Computed values

| crystal | space group | system | method | remark | bulk modulus [GPa] | expt. |
|---|---|---|---|---|---|---|
| InBNP | P3m1, no. 156 | - | SevenNet-0 (machine-learned potential) | - | 96 | - |
| GaBP2 | P-4m2 | - | AM05 | - | 115 | - |
| CoNiCu | P3m1, no. 156 | - | EAM (force field) | - | 155 | - |
| CuIn2AsS2 | I-4m2, no. 119 | - | PET-MAD-S 1.6 (machine-learned potential) | - | 64 | - |
| Nb2CSi | R-3m, no. 166 | - | PET-MAD-S 1.6 (machine-learned potential) | - | 197 | - |
| Rb4CdAsP | R3m | - | PET-OMat-S+D3(BJ) (machine-learned potential) | - | 14 | - |
| In2Ga3AlN6 | Pm, no. 6 | - | GFN1-xTB (tight binding) | - | 90 | - |
| Fe3Au3O8 | R32 | - | PET-OMat-S (machine-learned potential) | - | 141 | - |
| HfMoN2 | P-3m1, no. 164 | - | PET-OMAD-S (machine-learned potential) | - | 284 | - |
| SnSi3O8 | Imm2 | - | SevenNet-0 (machine-learned potential) | - | 231 | - |
| CrCoO3 | R3c, no. 161 | - | PET-OMat-S (machine-learned potential) | not the ground state | 194 | - |
| Ge3Sn | Cm | - | PET-OMat-S (machine-learned potential) | - | 49 | - |
| cadmium metaarsenate | P-31m, no. 162 | on the lattice of MnAs2O6 | PET-OMat-S (machine-learned potential) | - | 167 | - |
| Al7P4As3 | Cm | - | PET-OMAD-S (machine-learned potential) | - | 77 | - |
| Ga2AlAs3 | P3m1 | - | r²SCAN | - | 74 | - |
| ZrO2 | Fm-3m | - | vdW-DF-cx+U | - | 252 | ZrO2 (cubic, Fm-3m): bulk modulus 239 GPa (film, nanostructure, nanocrystalline, 5-10 nm grains, stabilizer-free, derived from indentation, nanoindentation) |
| Ru2FePb | Fm-3m | - | GGA-PBE | - | 184 | - |
| SiSSe | P3m1, no. 156 | - | optB88-vdW | - | 43 | - |
| rhombohedral GeSe | R3m | - | DFT-LDA | - | 56 | GeSe (Pnma): bulk modulus 37.9 GPa |
| ScBi2AlO6 | R3 | - | GGA-PBE | - | 140 | - |
| rock-salt scandium antimonide | - | - | GGA-PBE | - | 67 | bulk modulus 58 GPa |
| MnFePdNi9 | Amm2, no. 38 | - | PET-OMat-S (machine-learned potential) | - | 182 | - |
| Mg7S3Se2Te2 | Imm2, no. 44 | - | SevenNet-l3i5 (machine-learned potential) | - | 43 | - |
| MgInAlO4 | R3m | - | r²SCAN | - | 175 | - |
| InGaSb2 | P3m1, no. 156 | - | PET-OMat-S (machine-learned potential) | - | 39 | - |
| fcc copper | - | - | revPBE | - | 135 | bulk modulus 137 GPa |
| Zr3Si3N8 | P-6, no. 174 | - | MACE-MPA-0 (machine-learned potential) | - | 101 | - |
| Pd | Fm-3m | - | SevenNet-0 (machine-learned potential) | - | 164 | bulk modulus 181 GPa (fcc) |
| GeTeO4 | Cmmm, no. 65 | - | MACE-MPA-0+D3(BJ) (machine-learned potential) | - | 175 | - |
| KLaSn2O6 | P4/mmm, no. 123 | - | GGA-PBEsol | - | 157 | - |
| WNbCN | P4/mmm | on the lattice of TiNbCN | GGA-PBEsol | - | 389 | - |
| MgHg7O8 | P3m1, no. 156 | - | SevenNet-0 (machine-learned potential) | - | 83 | - |